Calculated properties

| Compound | Symmetry | System | Theory | Remark | Result | experimental value |
|---|---|---|---|---|---|---|
| cyclo[C(C)CHCHC(CC)CHCH]_ads → cyclo[C(C)CCHC(CC)CHCH]_ads + H_ads at the ruthenium (0001) surface | - | - | r2SCAN+rVV10//rev-vdW-DF2 | the same calculation in rev-vdW-DF2 missed its lab check | forward barrier Ea,fwd, referenced to the adsorbed reactant 0.99 eV | - |
| the reaction SiH2F2* → SiH2F* + F* on Rh(111) | - | - | optB88-vdW//rev-vdW-DF2 | the same calculation in rev-vdW-DF2 missed its lab check; it probably has a faster way to split; only an estimate, as no saddle converged; a reactant or product has no intact minimum | transition-state energy relative to the gas-phase reactant -0.26 eV | - |
| oxygen vacancy near the a-Al₂O₃/a-In₃GaZn₂O₈ interface | - | 1.4 Å from interface 2 in a-Al₂O₃, coordinated by 3 Al | r2SCAN meta-GGA | one site in one model; one charge is only metastable; a nearby site is lower; a lower state of another sort isn't counted; includes a wider rearrangement of the stack; not converged with the cell's size; a lower structure may be missing; the same calculation in HSE06 missed its lab check | defect level (+2/+1) above EV of a-In₃GaZn₂O₈ 2.51 eV | - |
| interstitially dissolved H at the [001] symmetric tilt Σ5 (310) boundary in CsCl-type NiAl | - | most stable interstitial site, solute coverage of 1 atom per 0.78 nm² | r2SCAN meta-GGA | not checked against measurements | E_segr vs interstitial solute in bulk NiAl (<0 = bound) -0.80 eV | - |
| the reaction CHOH* → HCO* + H* on Co/Si-terminated CoSi(100) | - | - | rev-vdW-DF2 | this method missed its lab check | forward barrier Ea,fwd, referenced to the adsorbed reactant 0.45 eV | - |
| Al-terminated θ-CuAl2(110) / Si-terminated fluorite CoSi2(111) junction | - | stacking from bottom to top, 4:7 coincidence cell, strain ≤ 1.8%, close-packed rows rotated by 9° from one crystal to the next | r2SCAN meta-GGA | an idealized interface; a lower structure may exist | interlayer spacing (between the lower CuAl2 and the upper CoSi2) 1.73 Å; minimum interatomic distance d_min(Al–Si) from the lower CuAl₂ slab to the upper CoSi₂ slab 2.53 angstrom; minimum interatomic distance d_min(Al–Co) from the lower CuAl₂ slab to the upper CoSi₂ slab 2.28 angstrom; minimum interatomic distance d_min(Cu–Si) from the lower CuAl₂ slab to the upper CoSi₂ slab 2.41 angstrom; minimum interatomic distance d_min(Cu–Co) from the lower CuAl₂ slab to the upper CoSi₂ slab 2.35 angstrom | - |
| an isolated pair of neutral B and Mn atoms | - | lowest electronic state found, classical scattering by the repulsive part of the potential, by centre-of-mass energy | scalar-relativistic PBE0 | not checked against measurements | transport cross section at 100 eV 1.76 Å²; transport cross section at 300 eV 0.993 Å²; transport cross section at 1000 eV 0.428 Å²; transport cross section at 3000 eV 0.171 Å² | - |
| B1-phase AlN with Ca occupying 8.33% and Hf occupying 8.33% of cation sites | - | fully relaxed Al₄₀Ca₄Hf₄N₄₈ supercell, one special quasi-random structure | r2SCAN+rVV10 | - | effective coordination number around Al 5.7; average bond length of Al 2.049 angstrom; effective coordination number around Hf 5.8; average bond length of Hf 2.140 angstrom; effective coordination number around Ca 5.9; average bond length of Ca 2.245 angstrom | - |
| H_i in amorphous InGaZnO₄ | - | structure 8, 168 atoms per cell | HSE06 hybrid DFT | a learned potential made the glass; not checked against measurements; the RPA puts such levels lower in energy | E_CBM − ε(+1/-1) for the lowest-energy site at each q (hydride only at q = -1) -0.90 eV; thermodynamic (+1/-1) level measured downwards from the conduction band minimum, with the site optimized separately for each charge state -0.65 eV | - |
| OH-terminated amorphous HfO₂ (6.7 OH nm⁻²) | - | (dimethylamino)trimethylsilane adsorbed, 1.19 nm² periodic slab, gas held at 10 Pa | transition-state theory on HSE06-D3(BJ)//r2SCAN+rVV10 | not checked against measurements; one patch of a glass that a learned potential made | log10(θ) at adsorption-desorption equilibrium for the intact molecule, 250 °C, reactions ignored -4.1 | - |
| tetragonal (P42/nmc) Hf0.5Zr0.5O2 with Gd on 6.25% of the cation sites, Sc on 6.25% of the cation sites and compensating vacancies on 3.12% of the O sites | - | stress-free, one quasi-random Hf14Zr14Gd2Sc2O62 cell | r2SCAN+rVV10 | - | volume per cation site 33.39 Å^3 | - |
| cubic lead | Fm3̄m | (111) slab, unreconstructed surface | GGA-PBEsol | not checked against measurements | E_vac − EF 3.82 eV | work function 3.8 eV ((111) face, 78 K, constant-current STS of field emission resonances) |
| the gas-phase reaction CoH(PF3)4 → CoH(PF3)3 + PF3 | - | - | ωB97M(2)//PBE0-D3(BJ) | the same calculation in ωB97M-V missed its lab check | 298 K enthalpy of reaction 238.1 kJ/mol | - |
| an N vacancy near the interface of Si3N4 on the polar faces of Al0.25Ga0.75N | - | 5.3 Å into the amorphous Si3N4 from interface 2, the N face, (000-1), of Al0.25Ga0.75N against Si3N4, at a site bonded to 3 Si, Fermi level at the VBM of Al0.25Ga0.75N, against N2 molecules | r2SCAN meta-GGA | one site in one model; includes a wider rearrangement of the stack; not checked against measurements | formation energy (q = +2) -2.03 eV; formation energy (q = +1) -0.75 eV | - |
| cubic titanium nitride | Fm3̄m | open step edge running parallel to [112̄] on N-terminated (111) terraces, for the N atom having 5 neighbors in a 2.53 Å radius, unreconstructed one-layer steps separated by 7.4 Å terraces on vicinal (375), minimum-energy edge termination in PBEsol with chemical potentials halfway between their limits, edge atom with fewest neighbors is N with 3, 1 fewer N per repeat length than bulk and terraces account for | GGA-PBEsol | - | outward displacement from the bulk position normal to the vicinal surface -0.08 angstrom; mean bond strain with respect to the bulk crystal -1.9 % | - |
| TiCl₄ on C(111):H (diamond, one H per topmost C) | - | non-dissociative adsorption, θ = 1.14 nm⁻² | RPBE-D3//r2SCAN+rVV10 | not checked against measurements; the gap nearly closes, so it's sensitive to the cell and method | adsorbate binding energy Eb (more negative = stronger binding) -0.45 eV | - |
| wurtzite-structure AlN containing 8.33 at.% zinc and 8.33 at.% titanium relative to total cations | - | (0001) film, equibiaxial strain +2%, one SQS realization, cell contents Al₄₀Zn₄Ti₄N₄₈ | r2SCAN+rVV10 | not checked against measurements | stiffened longitudinal acoustic velocity along c 9.56 km s⁻¹ | - |
| outward H diffusion at stepped Mo(321) | - | the most weakly bound atom of an adsorbed layer of 14.4 H atoms/nm² (8 per cell), with the others left on the surface, from its most stable site 2.15 to 4.3 Å deep to that up to 2.15 Å deep, no tunneling | r2SCAN+rVV10 + harmonic transition-state theory on rescaled rev-vdW-DF2 geometries and vibrations | not checked against measurements | lg(k/s⁻¹) at 200 °C 10.4; lg(k/s⁻¹) at 300 °C 10.9; lg(k/s⁻¹) at 400 °C 11.3 | - |
| dissociative ionization of gas-phase TaI₂ by electron impact to give TaI⁺ + I + 2e⁻ | - | - | CCSD(T)//ωB97X-D3(BJ) | not checked against measurements; includes a large, rough spin-orbit shift; a ground state's spin is unsure | thermochemical threshold Eth(0 K) 10.86 eV | - |
| Sb in place of one W atom 2.2 Å below the W(110) surface | - | - | BEEF-vdW on rescaled rev-vdW-DF2 geometries | the same calculation in rev-vdW-DF2 missed its lab check on pure metals | ΔE_sub (Sb from SbH₃(g) − 3/2 H₂(g), W to W(s)) 1.02 eV; impurity segregation energy, E(this site) − E(same site type 4.4 Å deep) 0.18 eV | - |
| single gas-phase pair of neutral Fe atoms | - | for the lowest-energy unrestricted determinant found | scalar-relativistic LDA | unlike r2SCAN's | excess of α over β electrons at an interatomic distance of 0.35 Å 0.00; excess of α over β electrons at an interatomic distance of 1.3 Å 0.00; excess of α over β electrons at an interatomic distance of 2 Å 6 | - |
| monoclinic (P21/c) ZrO2 with uncompensated vacancies on 3.12% of the O sites | - | clamped to the polar phase's (111) plane at +2% biaxial strain, in its own lowest orientation, Zr32O62 cell | GGA-PBEsol | not checked against measurements | ⟨ε^S⟩, static relative permittivity 22.6; clamped out-of-plane static dielectric constant, long axis tilted ~55° and 2-fold axis ~55° from the film normal, the normal lying within the obtuse angle 23.0; one third of the trace of the optical dielectric tensor 6.25; smallest principal value of εr^S (static) 18.9; intermediate principal component of the static permittivity tensor (clamped) 24.3; largest eigenvalue of the static dielectric tensor at fixed strain 24.7 | - |
| first transition state of Si-O bond breaking in the wet etching of SiO₂ by aqueous OH⁻ (cluster model Si(OH)₂F-OSiH₃) | - | 3 further explicit waters, etchant at 1 mol/L, associative path; at this point: Si-O forms and 2 H transfers | B3LYP-D4/C-PCM | - | Si(central)–O(leaving) bond length 1.653 angstrom; magnitude of the unstable-mode frequency 173 cm⁻¹; Si-O distance (forming bond) 2.121 angstrom; entering group–reaction centre–leaving group angle 84 ° | - |
| silicon-I | - | substitutional chromium atom, charge -1, spin 3/2, about C3v symmetry, nucleus: Si with 4 Si at 2.33 to 2.36 Å, 4.01 Å from the atom with the most spin, mean of 3 alike | DD-PBE0 on HSE06 geometries | - | ∫(ρ↑ − ρ↓) dV over the atom's Voronoi cell 0.021 electrons | - |
| orthorhombic LaPt | Cmcm | - | r2SCAN+SOC | not checked against measurements | product of bulk resistivity and electron mean free path for current along a, with constant mean free path 11.8 ×10⁻¹⁶ Ω m²; product of bulk resistivity and electron mean free path for current along b, with constant mean free path 20.1 ×10⁻¹⁶ Ω m²; c-axis ρ₀λ figure of merit in the constant-mean-free-path approximation 9.32 ×10⁻¹⁶ Ω m²; product of bulk resistivity and electron mean free path, averaged over current directions, with constant mean free path 12.4 ×10⁻¹⁶ Ω m² | - |
| gas-phase reaction Si2H6 + HF → SiH3F + SiH4 | - | - | transition-state theory on ωB97M(2)//PBE0-D3(BJ) | not checked against measurements; the barrier from the reactants' complex may be much higher | decadic logarithm of the rate per molecule (s⁻¹) at T = 200 °C with 100 Pa of the co-reactant -13.2; decadic logarithm of the rate per molecule (s⁻¹) at T = 300 °C with 100 Pa of the co-reactant -10.3; decadic logarithm of the rate per molecule (s⁻¹) at T = 400 °C with 100 Pa of the co-reactant -8.2 | - |
| O vacancy near the interface of amorphous Al₂O₃ on the (001) surface of bixbyite In₂O₃ | - | 1.1 Å into the amorphous Al2O3 from interface 2, total charge +1, reaction: H in the O vacancy → the vacancy + H on a nearby anion | HSE06 hybrid DFT | one path at one site in one model; an end point may not be fully relaxed; more than one step, with one saddle converged; the path dips below its start; not checked against measurements | forward barrier height 1.63 eV | - |
| OH-terminated amorphous SiO₂ (4.1 OH nm⁻²) | - | tricarbonyl(2,3-dimethylbutadiene)ruthenium adsorbed on a full inhibitor layer of (dimethylamino)trimethylsilane (bound by SiMe3(NMe2) + H* → SiC3H9* + C2H7N; 2.8 per nm²), cell footprint 1.45 nm² | transition-state theory on ωB97M-V//r2SCAN+rVV10 | not checked against measurements; one patch of a glass that a learned potential made; the slab has a lower form; with estimated vibrations | log10[k_des,mol (s⁻¹)] at 150 °C 12.2 | - |
| H–O bond scission of OH* to H* + O* over Pt(111) | - | - | RPBE//rev-vdW-DF2 | not checked against measurements | ΔE of reaction with adsorbates at infinite separation 0.11 eV | - |
| vacuum-separated ZrO₂ (1̄01) slab containing 16 cation layers and constructed from the monoclinic structure (space group P21/c) | - | clean slab | r2SCAN+rVV10 | not checked against measurements | mean interplanar spacing of cation planes 1 and 2 over both film surfaces, indexed from each surface inwards 1.738 angstrom; mean interplanar spacing of cation planes 2 and 3 over both film surfaces, indexed from each surface inwards 1.865 angstrom; mean interplanar spacing of cation planes 3 and 4 over both film surfaces, indexed from each surface inwards 2.017 angstrom; mean interplanar spacing of cation planes 4 and 5 over both film surfaces, indexed from each surface inwards 1.949 angstrom; mean interplanar spacing of cation planes 5 and 6 over both film surfaces, indexed from each surface inwards 1.975 angstrom; mean interplanar spacing of cation planes 6 and 7 over both film surfaces, indexed from each surface inwards 1.985 angstrom | - |
| single N-for-O substitution in an amorphous oxide with cation composition In:Ga:Zn = 2:1:2 | - | O site with Ga–O = 1.80 Å, Zn–O = 1.96 Å and In–O = 2.10 Å before defect formation | HISS | a learned potential made the glass; not checked against measurements, and a related check on crystals missed; one site in one model | O vacancy filling energy relative to ½N₂ (q = 0 empty, q = -1 filled, EF at the CBM, negative if exothermic) 0.33 eV; O vacancy filling energy relative to ½N₂ (q = +2 empty, q = -1 filled, EF at the CBM, negative if exothermic) -1.04 eV | - |
| θ-TaN | P-6m2 | S on Ta's site | RPBE | a doubtful electronic state; not checked against measurements | defect relaxation volume 2.4 Å^3; formation energy sensitivity to equibiaxial tensile strain in the (001) plane, ∂E_form/∂ε -107 meV/%; formation energy change per unit tensile strain under [100] uniaxial stress -38 meV/% | - |